Computed values

crystal, space group, case, functional, remark, result, experiment
double perovskite LiLa2RuO6, -, -, r2SCAN, "not the ground state; doubtful: differences from other cells or methods may come from unequal k-meshes, smearings or other settings", maximum local spin moment 1.744 Bohr magnetons, "ordered moment 2.2 μB (powder, for Ru, neutron diffraction)"
HfGeN2O, "Cm, No. 8", "substitutional C impurity at the N site (C_N) (next to 2 Ge and 1 Hf), 1/14 substitution", r2SCAN, doubtful: two programs disagree under PBEsol, maximum local spin moment 0.552 Bohr magnetons, -
Rb2RhF6, "P-3m1, No. 164", "(11-20) surface plane, 8.8 Å thick film", r2SCAN, -, maximum local spin moment 0.677 Bohr magnetons, -
Ag2PdCoF6, "P-1, No. 2", -, HSEsol, -, maximum local spin moment 2.676 Bohr magnetons, -
Cs2VF4, "I4/mmm, No. 139", "substitutional O impurity at the F site (O_F) (next to 1 V), 1/20 substitution", r2SCAN, "not the ground state; doubtful: the run may have ended in a false, metastable or unconverged electronic or spin state", maximum local spin moment 2.406 Bohr magnetons, -
TiMnRhGe, F-43m, "(110) surface, 6.3 Å film", PBEsol, -, maximum local spin moment 2.858 Bohr magnetons, -
Cs2AuMnBr6, "I4/mmm, No. 139", -, r2SCAN+rVV10, -, maximum local spin moment 3.987 Bohr magnetons, -
LaAuS2, Pc, "As substituting for S (next to 2 Au), 1 in 16", TASK, doubtful: the result may have an error that comes from the set-up or the analysis, maximum local spin moment 0.342 Bohr magnetons, -
rock-salt SnTe, Fm-3m, "Re substituting for Sn, 1 in 16", LDA, -, maximum local spin moment 0.542 Bohr magnetons, -
SrAlNbO5, "C2/c, No. 15", "neutral Al vacancy defect (Vac_Al), 32 atoms per supercell", r2SCAN, -, maximum local spin moment 0.736 Bohr magnetons, -
orthorhombic CuGeO3, Pmma, "sheet, 2 layers", rVV10, not the ground state, maximum local spin moment 0.638 Bohr magnetons, -
MnS6F2, "C2/m, No. 12", -, HSE06+D3, not the ground state, maximum local spin moment 4.618 Bohr magnetons, -
ScCo, Pm-3m, -, TASK, -, maximum local spin moment 1.238 Bohr magnetons, -
Ca3MnN3, "Cmcm, No. 63", -, TASK, -, maximum local spin moment 2.151 Bohr magnetons, -
Ba3MnGe2O8, "P-3m1, No. 164", -, LDA+U, -, maximum local spin moment 4.520 Bohr magnetons, -
Gd2SiO5, P21/c, -, PBEsol, -, maximum local spin moment 6.872 Bohr magnetons, -
Mn6Co5Pt, "Immm, No. 71", "(0 0 1) surface plane, 12.1 Å thick film", HSE06, -, maximum local spin moment 4.018 Bohr magnetons, -
Ag2RuBr6, R-3, "sheet, 2 layers", r2SCAN+D3(BJ), -, maximum local spin moment 1.168 Bohr magnetons, -
Cs3MnF7, "P4/mbm, No. 127", -, PBEsol, -, maximum local spin moment 2.488 Bohr magnetons, -
VSn3SSe7, "Pm, No. 6", -, HSE06+D3(BJ), "doubtful: the run may have ended in a false, metastable or unconverged electronic or spin state", maximum local spin moment 1.473 Bohr magnetons, -
Sc5IrIn4, "P4/mmm, No. 123", "(1 1 0) surface plane, 6.7 Å thick film", r2SCAN, "doubtful: a missing or small moment may come from starting with too little spin, or none", maximum local spin moment 0.205 Bohr magnetons, -
rhombohedral V2O3, -, -, HSE12s, -, maximum local spin moment 1.682 Bohr magnetons, ordered moment 1.2 μB (for V)
CsRb3RhO4, Cm, -, HSE06, -, maximum local spin moment 1.714 Bohr magnetons; median energy of optical transitions 7.745 eV; ΔH_mix relative to Cs4RhO4 (C2/m) and Rb4RhO4 (C2/m) 4.786 meV/atom, -
EuBrI, Pnma, -, r2SCAN, -, maximum local spin moment 6.609 Bohr magnetons, -
lenaite (AgFeS2), -, -, r2SCAN+rVV10, -, maximum local spin moment 3.450 Bohr magnetons, -
NaH3O2, "Pbca, No. 61", "neutral Na vacancy defect (Vac_Na), 48 atoms per supercell", HSE06+D3(BJ), "doubtful: differences from other cells or methods may come from unequal k-meshes, smearings or other settings", maximum local spin moment 0.196 Bohr magnetons, -
LaCrS3, "Pnma, No. 62", "(0 0 1) surface plane, 19.4 Å thick film", r2SCAN, -, maximum local spin moment 2.937 Bohr magnetons, -
YGe2NbO8, I-4m2, "Fe substituting for Ge (site 1 of 2), 1 in 6", SOGGA, -, maximum local spin moment 2.940 Bohr magnetons, -
Cu2CdSiSe4, Pmn21, "C substituting for Se (site 2 of 3), 1 in 16", GAM, -, maximum local spin moment 0.007 Bohr magnetons, -
Rb2AuCl, "R-3m, No. 166", "substitutional S impurity at the Cl site (S_Cl), 1/7 substitution", EV93, "doubtful: differences from other cells or methods may come from unequal k-meshes, smearings or other settings", maximum local spin moment 0.496 Bohr magnetons, -
FeBi2SnO6, "P21/c, No. 14", "(0 1 0) surface plane, 9.0 Å thick film", r2SCAN+rVV10, -, maximum local spin moment 3.458 Bohr magnetons, -
Ba2FeGe2O7, P-421m, -, r2SCAN+rVV10, -, maximum local spin moment 3.448 Bohr magnetons, -